First-principles data

Calculations on fcc Fe with PBEsol (remark: not the ground state) yield an electronic density of states near the Fermi level (within about 0.2 eV) of 1.637 states/eV per atom, an average electron speed at the Fermi level of 3.779 10⁵ m/s, a spin polarization near EF of -8.27 % and a max. atomic spin moment ms of 0.422 Bohr magnetons. As measured, it has an ordered moment of 0.7 μB (fcc, for Fe, metastable fcc phase). Calculations on RuCoSi2 (P4/mmm) with PBE (remark: without LO-TO splitting) yield a highest-frequency Γ mode without LO–TO splitting of 448 cm-1. With WC, we obtain for L10 FePt a magnetization M of 1.6 μ_B/atom. Experiment gives it a net moment of 1.7 μB/atom. With LDA, we obtain for SnGeO2 (Cmc21) a volume per atom of 15 Å^3/atom. Calculations on Cu2InAlO4 (P-3m1) with PBE yield a formation energy of -1.5 eV/atom. With PBEsol, we obtain for a nanosheet of GaSe (+4% equibiaxial in-plane strain) a mean nearest-neighbour distance of 2.479 angstrom, a vertical distance between the top and bottom atoms of 4.669 angstrom, a shortest center-to-vertex distance in the Ga coordination polyhedron of 2.447 angstrom and a longest Ga–X distance (X = first-shell neighbor) of 2.512 angstrom. With SevenNet-0 (machine-learned potential), we obtain for VMo3Ge4Si4 (Imm2) ((001)-plane biaxial strain: -1.2%) an E(ε) − E(0) of 3.610 meV atom⁻¹ and an average of the two in-plane principal stresses (tension taken as positive) of -3.373 GPa. With PBEsol, we obtain for TiMoN2O2 (C2/m) ((010)-plane biaxial strain: -0.5%) an E(ε) − E(0) of 0.818 meV atom⁻¹ and an average of the two in-plane principal stresses (tension taken as positive) of -1.874 GPa. Calculations on PdNi3Si4 (Pm) (-2% uniaxial deformation along [001]) with PBE yield an electronic density of states near the Fermi level (within about 0.2 eV) of 0.268 states/eV per atom. Calculations on MoWO6 (P4mm) ((001)-plane biaxial strain: +2.25%) with HSE06@PBE yield a calculated Eg^dir of 1.762 eV. With PBE, we obtain for NaFeF3 (Cmcm) (↑↓↑↓ spin stacking of (001) planes) a cell parameter a of 3.157 angstrom, a lattice parameter b of 10.40 angstrom, a c-axis lattice parameter of 7.468 angstrom, a volumetric mass density of 3.678 g cm⁻³ and a mean nearest-neighbour distance of 2.138 angstrom. Measurements on NaFeF3 (Cmcm) find a = 3.138, b = 10.209, c = 7.459 Å (on the paper's own axes). Calculations on RbLiTa2O6 (Pmm2) (on the lattice of KLiTa2O6) with r²SCAN+rVV10 yield a calculated Eg^dir of 2.779 eV.